Calculated properties

lead selenide [#194] / DFT-LDA / lowest ω_opt(Γ) (< 0 if imaginary): 36.14 cm^-1
GaAl6As6Sb [#160], (0001) plane strained biaxially by -1.5% / DFT (PBE) / a: 4.045 Å / lattice constant c: 70.92 Å / ρ: 3.981 g/cm3 / mean nearest-neighbour (NN) spacing: 2.486 Å / shortest Al nearest-neighbour distance: 2.477 Å / maximum first-shell bond length around aluminum: 2.579 Å
IrCo3 [#166] / DFT (PBE) / formation energy per atom: 0.08 eV per atom
Ga6PAs4Sb [#146] / PET-OMAD-S (machine-learned potential) / bulk elastic modulus: 62 GPa
La2Lu2N3F3 [#6], (001) plane strained biaxially by +1% / DFT (PBEsol) / me*: 0.73 m_e
ordered Mg0.5Zn0.5O [#31], (001) plane strained biaxially by +0.8% / HSE06@PBE / calculated min. direct gap: 3.524 eV [measured: Mg0.5Zn0.5O (alloy, P63mc): band gap 4.5 eV (film)]
PtAgCuAl [#47], (001) plane strained biaxially by -1% / DFT-LDA / mean atomic volume: 13.7 Å³ per atom
Ga2AlP3 [Cm] / PET-OMat-S (machine-learned potential) / mean atomic volume: 20.9 Å³ per atom
HfCoSi4 [#38] / DFT (PBE) / mean density of states in a window of roughly ±0.2 eV centred on EF: 0.514 states/eV per atom
nickel monoaluminide [#198] / DFT (PBE) / ρ: 5.745 g/cm3 / mean nearest-neighbour (NN) spacing: 2.416 Å / a: 4.627 Å / mean distance d_avg of the 7 nearest atoms from the Al site: 2.479 Å [measured: NiAl (B2, Pm-3m): density 5.9 g/cm³ (approximate)]
Hf2Au [#139], ε_[100] = -1.5%, uniaxial / PET-OMat-S (machine-learned potential) / energy relative to the unstrained structure: 1.864 meV atom⁻¹ / σ (uniaxial, tension positive): -1.948 GPa
La2YAl3O9 [Cmmm] / DFT (PBE) / me*: 0.54 m_e